[DFT-PBEsol] VHf₂TaO₈ in Cmm2: volume = 12 A^3/atom
[DFT (LDA)] 1T-NbSe₂, -1.5% (0001) biaxial strain: volume = 20 A^3/atom; vs observed: unstrained NbSe2 (P-6m2): volume = 22.24 Å³/atom (diffraction)
[DFT-PBE] MoCoSi in F-43m, -3% biaxial strain in the (001) plane: volume = 14 A^3/atom
[PET-OMat-S (machine-learned potential)] NiAu in R-3m: formation enthalpy = 0.2 eV atom⁻¹